Calculated properties

ZnAg2Li4Ge [R3m] | DFT (PBEsol) | lattice constant a 4.374 Å | lattice constant c 21.42 Å
PdS2 [Pbca] | DFT (PBEsol) | lattice constant a 5.466 Å | lattice constant b 5.542 Å | lattice constant c 7.398 Å | density 5.054 g/cm³ | mean distance to the nearest neighbour 2.170 Å | shortest distance between two atoms 2.097 Å; vs experiment: a = 5.46, b = 5.541, c = 7.531 Å (diffraction, on the paper's own axes), density 4.75 g/cm³
SnGe3Si2N8 [Pm] | DFT (PBE) | lattice constant a 8.021 Å | lattice constant b 3.101 Å | lattice constant c 8.135 Å
WCu2S4, isolated sheet | r2SCAN meta-GGA | lattice constant a 5.420 Å | height between the outermost atoms 2.578 Å
rock-salt SnP [Fm-3m] | DFT (PBE) | lattice constant a 5.596 Å; vs experiment: a = 5.536 Å (NaCl type, high-pressure phase quenched to ambient, powder X-ray diffraction)
SnGeSi4N8 [Pm] | DFT (PBE) | lattice constant a 7.903 Å | lattice constant b 3.041 Å | lattice constant c 8.024 Å
FeRuCe2Si2 [P-4m2] | DFT (PBEsol) | lattice constant a 4.077 Å | lattice constant c 6.622 Å | density 7.441 g/cm³ | mean distance to the nearest neighbour 2.564 Å | mean distance from Ru to its 4 nearest neighbours 2.380 Å
2H-LaBr2 [P6_3/mmc] | PBE+D3(BJ) | lattice constant a 4.078 Å | lattice constant c 13.70 Å | density 5.030 g/cm³ | mean distance to the nearest neighbour 3.036 Å | mean spacing of the layers 6.847 Å; vs experiment: a = 4.099, c = 13.9 Å
Al4ScYN6 [Cm], germanium-for-nitrogen substitution (site 2 of 4), 1 of 18 replaced | DFT (PBEsol) | lattice constant a 5.742 Å | lattice constant b 9.979 Å | lattice constant c 5.207 Å | mean distance from the doped site to its 4 nearest neighbours 2.390 Å | change in volume per atom 3.996 %
ZnCu3Mg2 [R-3m] | DFT (PBE) | lattice constant a 5.059 Å | lattice constant c 12.16 Å
SbO2F [P4_2/mmc] | DFT (PBEsol) | lattice constant a 3.958 Å | lattice constant c 7.626 Å | density 4.802 g/cm³ | mean distance to the nearest neighbour 1.943 Å | mean distance from Sb to its 6 nearest neighbours 1.955 Å
Fe2P-type Pd2Si | DFT (PBE) | lattice constant a 6.535 Å | lattice constant c 3.516 Å | density 9.229 g/cm³ | mean distance to the nearest neighbour 2.485 Å | shortest distance between two atoms 2.434 Å; vs experiment: a = 6.493 Å (Fe2P type), density 9.46 g/cm³ (hexagonal, large cell)
PdTa2Se6, chlorine-for-selenium substitution (site 3 of 3) in a sheet, 16.7% Cl substitution | DFT (PBEsol) | lattice constant a 3.289 Å | lattice constant b 18.71 Å | height between the outermost atoms 3.918 Å | mean distance from the doped site to its 3 nearest neighbours 2.648 Å | change in area per atom -1.945 %
SnSi4C5 [Cm] | DFT (PBEsol) | lattice constant a 10.52 Å | lattice constant b 3.167 Å | lattice constant c 7.782 Å
CrNaSe2 [R-3m] | r2SCAN meta-GGA | lattice constant a 3.761 Å | lattice constant c 20.30 Å; vs experiment: a = 3.71, c = 20.29 Å (F5_1 type)
GaIn4P5 [Cm] | DFT (PBEsol) | lattice constant a 7.094 Å | lattice constant b 4.095 Å | lattice constant c 16.92 Å
Zn2SSe [P3m1], biaxially strained by +1% in the (0001) plane | DFT (PBE) | lattice constant a 3.985 Å | lattice constant c 6.443 Å
Ge2BiSbTe5 [R3m], copper-for-germanium substitution (site 1 of 2), 12.5% Cu substitution | rev-vdW-DF2 | lattice constant a 4.241 Å | lattice constant c 53.72 Å | mean distance from the doped site to its 3 nearest neighbours 2.551 Å | change in volume per atom -1.004 %
cubic ZrC, tungsten-for-zirconium substitution, 1 of 16 replaced | r2SCAN meta-GGA | lattice constant a 4.685 Å | mean distance from the doped site to its 6 nearest neighbours 2.254 Å | change in volume per atom -1.749 %
SiGe [Pmma], aluminum-for-silicon substitution, biaxial ε∥ = -1.2% in (100) ({110} in cubic indices), 1/16 substitution | DFT (PBEsol) | lattice constant a 3.972 Å | lattice constant b 3.888 Å | lattice constant c 5.485 Å | mean distance from the doped site to its 4 nearest neighbours 2.430 Å | change in volume per atom 0.554 %
Al5GaP6 [C222], selenium-for-phosphorus substitution (next to 4 Al), 1 of 12 replaced | DFT (PBE) | lattice constant a 5.526 Å | lattice constant b 16.45 Å | lattice constant c 5.545 Å | mean distance from the doped site to its 4 nearest neighbours 2.544 Å | change in volume per atom 0.655 %
Ti4GeSi7 [C2] | DFT (PBE) | lattice constant a 8.602 Å | lattice constant b 8.318 Å | lattice constant c 4.834 Å
Ga5As4Sb [Cm], P substituting for As (site 3 of 4), 1 in 12 | DFT (PBEsol) | lattice constant a 13.44 Å | lattice constant b 4.056 Å | lattice constant c 9.928 Å | mean distance from the doped site to its 4 nearest neighbours 2.384 Å | change in volume per atom -0.817 %
Mo2Se3Te [P3m1], chlorine-for-selenium substitution (site 1 of 6), 5.56% Cl substitution | PBE+D3(BJ) | lattice constant a 3.323 Å | lattice constant c 25.88 Å | mean distance from the doped site to its 3 nearest neighbours 2.485 Å | change in volume per atom -0.648 %